CHGNet 0.3.0 (machine-learned potential) predicts that AlLuBi2O6 in P4/mmm, #123 has a lowest optical phonon frequency at Γ (imaginary shown as negative) of -272.2 cm^-1.
SevenNet-0 (machine-learned potential) predicts that TaZrC in R3m, #160 has a lowest optical phonon frequency at Γ (imaginary shown as negative) of 140.7 cm^-1.
PBEsol gives Al3P2As in Imm2, #44 (uniaxial [001] strain of -1.5%) a lowest optical phonon frequency at Γ (imaginary shown as negative) of 106.0 cm^-1 and a relative permittivity εr (electronic contribution, averaged over directions) of 8.716.
PET-OMAD-S (machine-learned potential) predicts that AlB12C2 in R-3m, #166 has a lowest optical phonon frequency at Γ (imaginary shown as negative) of -176.4 cm^-1.
PBE gives B2 cesium chloride (-1.5% (111) biaxial strain) a lowest optical phonon frequency at Γ (imaginary shown as negative) of 67.11 cm^-1 and a relative permittivity εr (electronic contribution, averaged over directions) of 2.770. Measurements on unstrained CsCl (Pm-3m) find an electronic permittivity of 2.6.
LDA predicts that K3Cl2I in P-6m2 has a lowest optical phonon frequency at Γ (imaginary shown as negative) of 56.36 cm^-1 and a relative permittivity εr (electronic contribution, averaged over directions) of 2.773.
PW91 gives fluorite-type cobalt disilicide a lowest optical phonon frequency at Γ (imaginary shown as negative) of 325.9 cm^-1.
PBEsol predicts that cubic gallium nitride (+1.5% axial strain along [111] at fixed cross-section) has a lowest optical phonon frequency at Γ (imaginary shown as negative) of 515.6 cm^-1.